First-principles data

We ran WC on TiAs [No. 194] (in the TiS lattice) and found that its electronic DOS in a window of about ±0.2 eV centered on the Fermi energy is 1.018 states/eV per atom and its Fermi-surface average of v_F is 3.162 10⁵ m/s.
We ran GGA-PBEsol on YGa2 [P6/mmm] and found that its electronic DOS in a window of about ±0.2 eV centered on the Fermi energy is 0.412 states/eV per atom, its Fermi-surface average of v_F is 6.387 10⁵ m/s, its Hill-averaged shear modulus G_H is 59.14 GPa, its VRH-averaged elastic modulus E is 142.9 GPa, its single-crystal elastic constant C11 is 191.2 GPa and its single-crystal elastic constant C12 is 55.36 GPa.
When alpha-ThSi2-type LaSi2 [No. 141] (in the SrSi2 lattice) is calculated with GGA-PBEsol, the electronic DOS in a window of about ±0.2 eV centered on the Fermi energy is 0.478 states/eV per atom, the Drude plasma energy ħω_p averaged over directions is 4.839 eV, the ω_p (basal plane) is 4.915 eV, the unscreened plasma frequency along c is 4.684 eV, the bulk resistivity × MFP, directional mean is 14.05 10⁻¹⁶ Ω m² and the in-plane ρ_0 × λ (⊥ c) is 13.74 10⁻¹⁶ Ω m².
When Al2Ge [No. 140] (in the Hf2Ge lattice) is calculated with GGA-PBE, the electronic DOS in a window of about ±0.2 eV centered on the Fermi energy is 0.421 states/eV per atom.
We ran r²SCAN on WRu2Al [No. 225] and found that its electronic DOS in a window of about ±0.2 eV centered on the Fermi energy is 1.006 states/eV per atom, its Fermi-surface average of v_F is 2.515 10⁵ m/s, its Hill-averaged shear modulus G_H is 55.55 GPa, its VRH-averaged elastic modulus E is 156.1 GPa, its single-crystal elastic constant C11 is 293.2 GPa and its single-crystal elastic constant C12 is 266.2 GPa.
When Cu (biaxially strained by -0.8% in the (001) plane) is calculated with RPBE, the electronic DOS in a window of about ±0.2 eV centered on the Fermi energy is 0.299 states/eV per atom, the Fermi-surface average of v_F is 11.19 10⁵ m/s, the Drude plasma energy ħω_p averaged over directions is 8.947 eV, the ω_p (basal plane) is 8.935 eV, the unscreened plasma frequency along c is 8.973 eV and the bulk resistivity × MFP, directional mean is 6.911 10⁻¹⁶ Ω m². When unstrained Cu (Fm-3m) is measured, the plasma energy is 8.9 eV, the plasma energy is 8.76 eV (Drude fit to optical data) and the plasma energy is 8.7 eV (Drude fit with constant interband permittivity).
When YPd2Si2 [No. 139] is calculated with vdW-DF-cx, the electronic DOS in a window of about ±0.2 eV centered on the Fermi energy is 0.487 states/eV per atom.
When Rb [No. 229] (at p = 1.5 GPa) is calculated with AM05, the electronic DOS in a window of about ±0.2 eV centered on the Fermi energy is 0.877 states/eV per atom, the Fermi-surface average of v_F is 6.773 10⁵ m/s, the Drude plasma energy ħω_p averaged over directions is 4.042 eV and the bulk resistivity × MFP, directional mean is 20.98 10⁻¹⁶ Ω m². Experiment gives Rb (Im-3m) at ambient pressure a plasma energy of 3.65 eV (from optical plasma edge, core polarisation neglected).
When bct In (under biaxial strain of +1.5% in the (001) plane, other dimensions fixed) is calculated with PBEsol+SOC, the electronic DOS in a window of about ±0.2 eV centered on the Fermi energy is 0.447 states/eV per atom and the Fermi-surface average of v_F is 14.69 10⁵ m/s.
We ran GGA-PBEsol on Zr2Ga [No. 140] and found that its electronic DOS in a window of about ±0.2 eV centered on the Fermi energy is 0.924 states/eV per atom, its Drude plasma energy ħω_p averaged over directions is 4.008 eV, its ω_p (basal plane) is 3.551 eV, its unscreened plasma frequency along c is 4.794 eV, its bulk resistivity × MFP, directional mean is 11.97 10⁻¹⁶ Ω m² and its in-plane ρ_0 × λ (⊥ c) is 14.54 10⁻¹⁶ Ω m².
We ran GGA-PBEsol on Nb2InC [No. 194] (in the Nb2AlC lattice) and found that its electronic DOS in a window of about ±0.2 eV centered on the Fermi energy is 0.413 states/eV per atom.
We ran optB88-vdW on TiRu3Al2 [No. 164] and found that its electronic DOS in a window of about ±0.2 eV centered on the Fermi energy is 0.625 states/eV per atom.
We ran r²SCAN on delta-AuSn and found that its electronic DOS in a window of about ±0.2 eV centered on the Fermi energy is 0.314 states/eV per atom, its Fermi-surface average of v_F is 12.02 10⁵ m/s, its Drude plasma energy ħω_p averaged over directions is 7.464 eV, its ω_p (basal plane) is 7.683 eV, its unscreened plasma frequency along c is 7.005 eV and its bulk resistivity × MFP, directional mean is 11.03 10⁻¹⁶ Ω m².
When NaAu2Sb [No. 225] is calculated with GGA-PBEsol, the electronic DOS in a window of about ±0.2 eV centered on the Fermi energy is 0.320 states/eV per atom, the Fermi-surface average of v_F is 7.730 10⁵ m/s, the single-crystal elastic constant C11 is 78.74 GPa, the single-crystal elastic constant C12 is 78.82 GPa and the single-crystal elastic constant C44 is 38.39 GPa.
When CoGa [No. 221] (in the RuGa lattice) is calculated with GGA-PBEsol, the electronic DOS in a window of about ±0.2 eV centered on the Fermi energy is 0.689 states/eV per atom, the Fermi-surface average of v_F is 2.717 10⁵ m/s, the spin polarization ratio near the Fermi energy is 38.89 % and the maximum atom-resolved spin moment is 0.236 μB.
We ran rSCAN on Pd (at p = 6 GPa) and found that its electronic DOS in a window of about ±0.2 eV centered on the Fermi energy is 1.953 states/eV per atom and its Fermi-surface average of v_F is 3.091 10⁵ m/s.
When AuAgCd2 [Fm-3m] is calculated with GGA-PBEsol, the electronic DOS in a window of about ±0.2 eV centered on the Fermi energy is 0.246 states/eV per atom, the Fermi-surface average of v_F is 14.59 10⁵ m/s, the Hill-averaged shear modulus G_H is 18.13 GPa, the VRH-averaged elastic modulus E is 51.51 GPa, the single-crystal elastic constant C11 is 109.0 GPa and the single-crystal elastic constant C12 is 107.3 GPa.
When RhAl [No. 194] is calculated with PW91, the electronic DOS in a window of about ±0.2 eV centered on the Fermi energy is 0.728 states/eV per atom.
We ran LDA on face-centered cubic Li (under biaxial strain of +3.6% in the (110) plane, other dimensions fixed) and found that its electronic DOS in a window of about ±0.2 eV centered on the Fermi energy is 0.510 states/eV per atom, its Fermi-surface average of v_F is 7.900 10⁵ m/s, its Drude plasma energy ħω_p averaged over directions is 6.435 eV, its bulk resistivity × MFP, directional mean is 9.951 10⁻¹⁶ Ω m², its total energy per atom referenced to zero strain is 4.787 meV/atom and its half-trace of the in-plane stress tensor (compression negative) is 1.139 GPa. Experimentally, unstrained Li (Im-3m) has a plasma energy of 6.4 eV (Drude fit to optical data).
We ran LDA on δ-NbH2 and found that its electronic DOS in a window of about ±0.2 eV centered on the Fermi energy is 0.312 states/eV per atom and its Fermi-surface average of v_F is 5.677 10⁵ m/s.
We ran GGA-PBE on Pt2Cu3 [No. 164] (remark: doubtful) and found that its electronic DOS in a window of about ±0.2 eV centered on the Fermi energy is 0.708 states/eV per atom.
When CsCl-type RuAl (+4.5% shear deformation between [110] and [001]) is calculated with WC, the electronic DOS in a window of about ±0.2 eV centered on the Fermi energy is 0.775 states/eV per atom, the Fermi-surface average of v_F is 5.623 10⁵ m/s, the Drude plasma energy ħω_p averaged over directions is 7.871 eV and the bulk resistivity × MFP, directional mean is 5.549 10⁻¹⁶ Ω m².
We ran GGA-PBE on Ti2InC MAX phase and found that its electronic DOS in a window of about ±0.2 eV centered on the Fermi energy is 0.308 states/eV per atom.
When MoSi3C4 [No. 156] is calculated with GGA-PBE, the electronic DOS in a window of about ±0.2 eV centered on the Fermi energy is 0.176 states/eV per atom.